Calculated properties

Cs3BS3 (P21/c) by r²SCAN => average volume per atom 34 Å³ per atom [expt.: volume 33.02 Å³/atom (diffraction)]
cubic Ti3ZnN (Pm-3m, no. 221) by r²SCAN => average volume per atom 14 Å³ per atom
tetragonal Zr3Te(110) (I-4, no. 82) by r²SCAN => work function 3.2 eV
Tb(CN2)F (Cmcm) by r²SCAN => heat of formation -1.9 eV per atom
orthorhombic MgZn2S3(100) (Cmc2_1, no. 36) by r²SCAN => ionization potential (IP) 6.8 eV
Tb4Se5 (I4/m) by r²SCAN => coherence length ξ of the defect-free superconductor calculated with the r2SCAN functional 6078 nm, defect-free London length λL with the r2SCAN functional 59 nm, r2SCAN product λ⟨ω²⟩ of EPC constant and mean square phonon frequency 80 meV², logarithmic average phonon frequency ω_log in r2SCAN 12.7 meV
hexagonal SrZnGe (P-6m2, no. 187) by r²SCAN => magnetization M 0.0 μB/atom
monoclinic Mg3Al14O24 (Cm, no. 8) by r²SCAN => magnetization M 0.0 μB/atom
Li3SbSe4 (Pmn21) by r²SCANh => high-frequency relative permittivity 4.63, lowest Γ-point optical vibrational wavenumber 40 1/cm, highest Γ-point phonon frequency including LO–TO splitting 381 1/cm
tetragonal Ag2MnSiS4 (I-4, no. 82) by r²SCAN, with HSE06's ε∞ => total (electronic + ionic) dielectric constant 8
monoclinic ThTa2O7(11-1) (C2/m, no. 12) by r²SCAN+rVV10 => E_surf 1.2 J/m^2
monoclinic Zr2Nb2C3 (C2/m, no. 12) by r²SCAN+rVV10 => energy width of the hyperbolic regime 0.00 eV, chroma in the L*a*b* color space 3, CIELAB lightness 73, redness (a*) 3, yellowness (b*) 2, minimum plasma energy over polarizations 3.08 eV